DFT results

compound & symmetry & case & functional & remark & result & lab value \\
\hline
TiSnS4 & P3m1 & uniaxially strained by -2.25% along [11-20] & vdW-DF-C09 & doubtful: the gap is so narrow that the bands may be inverted & hole effective mass m_h* harmonically averaged over directions 0.202 m_e & - \\
calcium lanthanum sulfide & I-42d & -1% biaxial strain parallel to (001) & PBEsol & - & hole effective mass m_h* harmonically averaged over directions 0.792 m_e; strain energy E_s 2.204 meV/atom; average in-plane stress (tensile positive) -1.601 GPa & - \\
MgMnO2 & Cm & - & PBE & not the ground state; doubtful: the gap is so narrow that the bands may be inverted & hole effective mass m_h* harmonically averaged over directions 2.610 m_e & - \\
GaInBN3 & P3m1 & - & PBE & - & hole effective mass m_h* harmonically averaged over directions 0.389 m_e & - \\
Ba2TiSnO6 & P4/mmm & fixed Sr2TiSnO6 cell & PBEsol & doubtful & hole effective mass m_h* harmonically averaged over directions 1.048 m_e & - \\
YAg2ScH8 & I-4 & - & PBEsol & - & hole effective mass m_h* harmonically averaged over directions 0.358 m_e & - \\
B6N5P & R3 & -1.2% biaxial strain parallel to (0001) & GFN1-xTB (tight binding) & - & hole effective mass m_h* harmonically averaged over directions 1.021 m_e; strain energy E_s 5.383 meV/atom; average in-plane stress (tensile positive) -10.73 GPa & - \\
GeSi7C8 & P3m1 & - & GLLB-SC & - & hole effective mass m_h* harmonically averaged over directions 0.648 m_e & - \\
TiSiC2 & Pm & - & r²SCAN & doubtful & hole effective mass m_h* harmonically averaged over directions 2.512 m_e & - \\
PbSi5N8 & R-3m & - & mBJ & doubtful & hole effective mass m_h* harmonically averaged over directions 1.043 m_e & - \\
HfZrN2O & Cm & +4.5% biaxial strain parallel to (010) & r²SCAN & - & hole effective mass m_h* harmonically averaged over directions 1.246 m_e; strain energy E_s 65.97 meV/atom; average in-plane stress (tensile positive) 18.54 GPa & - \\
Mo4SSe7 & Cm & +1.6% biaxial strain in the (100) plane & PBE+D3(BJ) & - & hole effective mass m_h* harmonically averaged over directions 0.803 m_e; strain energy E_s 6.538 meV/atom; average in-plane stress (tensile positive) 3.433 GPa & - \\
In4Se3S & - & sheet, +2% biaxial strain in its plane & PBE & doubtful & hole effective mass m_h* harmonically averaged over directions 2.882 m_e & - \\
gamma-InSe & R3m & +0.8% uniaxial strain along [11-20] & PBE+D3(BJ) & doubtful: the gap is so narrow that the bands may be inverted & hole effective mass m_h* harmonically averaged over directions 0.087 m_e & unstrained InSe (gamma-rhombohedral, R3m): hole mass = 0.17 m_e (along c, quoted measured value from earlier work) \\
InGaS2 & P-6m2 & - & rSCAN & - & hole effective mass m_h* harmonically averaged over directions 0.400 m_e & - \\
lithium carbonate & C2/m & - & PBEsol & doubtful & hole effective mass m_h* harmonically averaged over directions 2.472 m_e & - \\
orthorhombic tridymite (silica) & C222_1 & under uniaxial strain of +2% in the [010] direction, other dimensions fixed & PBE & doubtful & hole effective mass m_h* harmonically averaged over directions 2.622 m_e & - \\
Ge3N4 & I-43d & at 15 GPa & PBEsol & doubtful & hole effective mass m_h* harmonically averaged over directions 1.535 m_e & - \\
Ba3Ti2PbO9 & Amm2 & at 16 GPa & mBJ & doubtful & hole effective mass m_h* harmonically averaged over directions 1.652 m_e & - \\
HfTiBr8 & P2 & - & r²SCAN & doubtful & hole effective mass m_h* harmonically averaged over directions 1.295 m_e & - \\
InAlO3 & R3 & - & PBEsol & - & hole effective mass m_h* harmonically averaged over directions 2.079 m_e & - \\
Al3P2As & P3m1 & - & LDA & - & hole effective mass m_h* harmonically averaged over directions 0.309 m_e; Hill shear modulus 47.06 GPa; Hill-averaged Young's modulus 118.9 GPa; C11 155.6 GPa; C12 52.59 GPa & - \\
GaB2PAs2 & P3m1 & - & LDA & - & hole effective mass m_h* harmonically averaged over directions 0.251 m_e & - \\
BaSrTi2O6 & Pm & +0.8% biaxial strain in the (100) plane & vdW-DF-cx & - & hole effective mass m_h* harmonically averaged over directions 1.171 m_e & - \\